Calculated properties

- PbGeSi6 (space group P3m1): GFN1-xTB (tight binding) elastic tensor component C33 125.2 GPa, elastic tensor component C44 21.57 GPa
- ordered GaP0.5Sb0.5 (space group P-4m2): r2SCAN elastic tensor component C33 111.1 GPa, elastic tensor component C44 52.75 GPa, isotropic Poisson ratio (VRH) 0.239, hardness (Vickers, empirical estimate) 6.513 GPa, polycrystalline longitudinal sound velocity 5.032 km/s, polycrystalline shear wave velocity 2.946 km/s
- BaMg4Si3 (space group P4/mmm): PBE elastic tensor component C33 99.82 GPa, elastic tensor component C44 45.62 GPa, isotropic Poisson ratio (VRH) 0.181, polycrystalline longitudinal sound velocity 6.103 km/s, polycrystalline shear wave velocity 3.809 km/s, Debye temperature Θ_D from the average sound velocity 439.5 K
- ordered Cd0.5Zn0.5Se (space group P3m1): r2SCAN elastic tensor component C33 108.7 GPa, elastic tensor component C44 17.22 GPa, isotropic Poisson ratio (VRH) 0.340, polycrystalline longitudinal sound velocity 3.921 km/s, polycrystalline shear wave velocity 1.933 km/s, Debye temperature Θ_D from the average sound velocity 219.2 K
- B2Mo (space group P63/mmc): r2SCAN elastic tensor component C33 889.2 GPa, elastic tensor component C44 254.8 GPa, T_m 1908 K, isotropic Poisson ratio (VRH) 0.185, polycrystalline longitudinal sound velocity 9.426 km/s, polycrystalline shear wave velocity 5.858 km/s [expt.: B2Mo (phase not stated): melting point = 2300 °C]
- Se2Ti (space group P-3m1), using the SnSe2 cell parameters: LDA elastic tensor component C33 16.16 GPa, elastic tensor component C44 8.77 GPa, isotropic Poisson ratio (VRH) 0.071 [expt.: unstrained Se2Ti (P-3m1): C44 = 14.3 GPa; unstrained Se2Ti (trigonal, P-3m1): C33 = 39 GPa (single crystal, inelastic neutron scattering)]
- C3PbSi2 (space group P63mc): PBEsol elastic tensor component C33 421.6 GPa, elastic tensor component C44 88.22 GPa, isotropic Poisson ratio (VRH) 0.219, polycrystalline longitudinal sound velocity 7.015 km/s, polycrystalline shear wave velocity 4.208 km/s, Debye temperature Θ_D from the average sound velocity 594.3 K
- F2STi (space group P4/mmm): r2SCAN (remark: doubtful) elastic tensor component C33 309.7 GPa
- Al5Co (space group R-3c): LDA elastic tensor component C33 171.0 GPa, elastic tensor component C44 9.34 GPa
- α-NaFeO2-type BiKS2: PBE elastic tensor component C33 60.14 GPa, elastic tensor component C44 23.02 GPa, isotropic Poisson ratio (VRH) 0.250, polycrystalline longitudinal sound velocity 3.837 km/s, polycrystalline shear wave velocity 2.216 km/s, Debye temperature Θ_D from the average sound velocity 241.6 K
- CaO2SeTi (space group P4/mmm): PBE elastic tensor component C33 141.6 GPa, elastic tensor component C44 33.35 GPa, isotropic Poisson ratio (VRH) 0.252, polycrystalline longitudinal sound velocity 6.814 km/s, polycrystalline shear wave velocity 3.923 km/s, Debye temperature Θ_D from the average sound velocity 513.0 K
- ordered Ga0.5Al0.5As (space group P3m1): PBEsol elastic tensor component C33 150.2 GPa, elastic tensor component C44 32.26 GPa, isotropic Poisson ratio (VRH) 0.262, hardness (Vickers, empirical estimate) 6.043 GPa, polycrystalline longitudinal sound velocity 5.261 km/s, polycrystalline shear wave velocity 2.987 km/s
- CdMg2O4Zn (space group P4/mmm): PBEsol elastic tensor component C33 255.8 GPa, elastic tensor component C44 86.79 GPa
- ordered In0.5Sc0.5N (space group P4/mmm): PBE elastic tensor component C33 273.9 GPa, elastic tensor component C44 125.3 GPa
- Cu2InO4Sc (space group P-3m1): LDA elastic tensor component C33 400.7 GPa, elastic tensor component C44 18.08 GPa, isotropic Poisson ratio (VRH) 0.373, polycrystalline longitudinal sound velocity 6.080 km/s, polycrystalline shear wave velocity 2.736 km/s, Debye temperature Θ_D from the average sound velocity 393.3 K
- ordered Mg0.5Hg0.5S (space group P-4m2), using the CdHgS2 cell parameters: PBE elastic tensor component C33 53.02 GPa, elastic tensor component C44 25.72 GPa
- ordered Mg0.5Cd0.5S (space group R3m): PBEsol+D3 elastic tensor component C33 91.73 GPa, elastic tensor component C44 13.89 GPa, isotropic Poisson ratio (VRH) 0.379, polycrystalline longitudinal sound velocity 4.871 km/s, polycrystalline shear wave velocity 2.150 km/s, Debye temperature Θ_D from the average sound velocity 252.3 K
- wurtzite InP (space group P63mc): r2SCAN elastic tensor component C33 135.7 GPa, elastic tensor component C44 28.60 GPa, isotropic Poisson ratio (VRH) 0.283, hardness (Vickers, empirical estimate) 5.202 GPa, polycrystalline longitudinal sound velocity 4.920 km/s, polycrystalline shear wave velocity 2.706 km/s [expt.: InP (F-43m): Poisson's ratio = 0.292 (isotropic average of measured elastic constants), microindentation hardness = 4.1 GPa, longitudinal speed of sound = 5.13 km/s, transverse speed of sound = 3.08 km/s]
- HfSSe (space group P3m1): rev-vdW-DF2 elastic tensor component C33 39.20 GPa, elastic tensor component C44 11.59 GPa
- CdMnSe2 (space group R3m): PBEsol (remark: not the ground state) elastic tensor component C33 75.41 GPa, elastic tensor component C44 10.57 GPa, isotropic Poisson ratio (VRH) 0.396, polycrystalline longitudinal sound velocity 3.757 km/s, polycrystalline shear wave velocity 1.557 km/s, Debye temperature Θ_D from the average sound velocity 175.8 K
- ordered CuCl0.5Br0.5 (space group R-3m): GFN1-xTB (tight binding) elastic tensor component C33 97.83 GPa, elastic tensor component C44 27.69 GPa, isotropic Poisson ratio (VRH) 0.360, polycrystalline longitudinal sound velocity 4.418 km/s, polycrystalline shear wave velocity 2.067 km/s, Debye temperature Θ_D from the average sound velocity 263.2 K
- BrCuHLi (space group R3m): PBE elastic tensor component C33 51.19 GPa, elastic tensor component C44 6.50 GPa
- BaHf2O6Sr (space group P4/mmm), using the SrPbHf2O6 cell parameters: PBEsol elastic tensor component C33 387.9 GPa, elastic tensor component C44 88.85 GPa, isotropic Poisson ratio (VRH) 0.254, polycrystalline longitudinal sound velocity 6.416 km/s, polycrystalline shear wave velocity 3.685 km/s, Debye temperature Θ_D from the average sound velocity 508.1 K
- InTe (space group P63/mmc), at a pressure of 2 GPa: PBE+D4 elastic tensor component C33 63.27 GPa, elastic tensor component C44 12.76 GPa